DFT-r2SCAN predicts that MnPd15S16 in C2/m (remark: the magnetic order is undecided) has a maximum local moment m_max of 3.78 μB, a net magnetization of 0.09 T, a magnitude of the spin polarization at the Fermi level of 5 % and an energetic preference for ferromagnetism over the lowest-lying alternative ordering of 2 meV per magnetic atom.
r²SCAN+U predicts that Ba2GaV2O9 in P2_1/m has a maximum local moment m_max of 0.75 μB, a net magnetization of 0.00 T and an energetic preference for ferromagnetism over the lowest-lying alternative ordering of -3 meV per magnetic atom.
DFT-r2SCAN predicts that TiWCo6 in P4/mmm has a maximum local moment m_max of 1.41 μB, a net magnetization of 0.47 T and a magnitude of the spin polarization at the Fermi level of 89 %.
r²SCAN+rVV10 predicts that plutonyl(VI) sulfate in P2_1/c (remark: the magnetic order is undecided) has a maximum local moment m_max of 1.62 μB, a net magnetization of 0.20 T and an energetic preference for ferromagnetism over the lowest-lying alternative ordering of 0.0 meV per magnetic atom.
DFT-r2SCAN gives LaMgGe in P4/nmm a maximum local moment m_max of 0.31 μB, a net magnetization of 0.13 T, a magnitude of the spin polarization at the Fermi level of 14 % and an energetic preference for ferromagnetism over the lowest-lying alternative ordering of 16 meV per magnetic atom.
r²SCAN+U gives Mg3CoO4 in I-43m (remark: the magnetic order is undecided) a maximum local moment m_max of 2.61 μB, a net magnetization of 0.47 T and an energetic preference for ferromagnetism over the lowest-lying alternative ordering of 0.0 meV per magnetic atom.
DFT-r2SCAN gives CaReO4 in I4_1/a a maximum local moment m_max of 0.32 μB, a net magnetization of 0.00 T and an energetic preference for ferromagnetism over the lowest-lying alternative ordering of -9 meV per magnetic atom.
DFT-r2SCAN predicts that ordered CeGe0.5Si0.5 in P2_1/m has a maximum local moment m_max of 1.10 μB, a net magnetization of 0.00 T, a magnitude of the spin polarization at the Fermi level of 0.00 % and an energetic preference for ferromagnetism over the lowest-lying alternative ordering of -5 meV per magnetic atom.
DFT-r2SCAN predicts that TiFeCoSi in R-3m has a maximum local moment m_max of 1.07 μB, a net magnetization of 0.00 T, a magnitude of the spin polarization at the Fermi level of 0.00 % and an energetic preference for ferromagnetism over the lowest-lying alternative ordering of -6 meV per magnetic atom. In experiments on TiFeCoSi (F-43m), the saturation moment per atom is 0.3108 μB (magnetometry).
r²SCANh gives Be11CrSe12 in Fdd2 (remark: the magnetic order is undecided) a maximum local moment m_max of 3.64 μB, a net magnetization of 0.10 T and an energetic preference for ferromagnetism over the lowest-lying alternative ordering of 0.0 meV per magnetic atom.
DFT-r2SCAN gives Li3As4O12 in C2/m (remark: the magnetic order is undecided) a maximum local moment m_max of 0.38 μB, a net magnetization of 0.06 T and an energetic preference for ferromagnetism over the lowest-lying alternative ordering of 0.0 meV per magnetic atom.
r²SCAN+U+rVV10 predicts that Bi3FeO7 in P2_1 has a maximum local moment m_max of 3.90 μB, a net magnetization of 0.00 T and an energetic preference for ferromagnetism over the lowest-lying alternative ordering of -37 meV per magnetic atom.
r²SCAN+rVV10 predicts that MnSnSb2 in I-42d has a maximum local moment m_max of 4.23 μB, a net magnetization of 0.00 T and an energetic preference for ferromagnetism over the lowest-lying alternative ordering of -64 meV per magnetic atom.
DFT-r2SCAN gives KV2O5 in C2/m (remark: the magnetic order is undecided) a maximum local moment m_max of 0.53 μB, a net magnetization of 0.12 T and an energetic preference for ferromagnetism over the lowest-lying alternative ordering of 0.0 meV per magnetic atom.
DFT-r2SCAN predicts that MoCoB4 in Pmma has a maximum local moment m_max of 0.59 μB, a net magnetization of 0.00 T, a magnitude of the spin polarization at the Fermi level of 0.00 % and an energetic preference for ferromagnetism over the lowest-lying alternative ordering of -6 meV per magnetic atom.
r²SCAN+U predicts that Ba8Cu4(BO4)(AsO4)6(ClO4) in Pm has a maximum local moment m_max of 0.70 μB, a net magnetization of 0.00 T and an energetic preference for ferromagnetism over the lowest-lying alternative ordering of -20.3 meV per magnetic atom.